Computed values

PBE0@PBE predicts that an YLaO3(11-20) slab (P3m1) (3.8 Å slab) has an E_vac − E_VBM of 5.9 eV. GGA-PBE predicts that a sheet of SnGeSe4 has an E_vac − E_VBM of 5.8 eV. HSE predicts that a (11-20)-cut slab of Bi2Mg2Ca (thickness: approx. 10 Å) has an E_vac − E_VBM of 4.4 eV. PBE+D3(BJ) gives a freestanding sheet of γ-GaSe (thickness of 2 layers) an E_vac − E_VBM of 5.5 eV. In the lab, GaSe (P-6m2) shows an ionisation energy of 5.4 eV (ultraviolet photoemission in ultrahigh vacuum).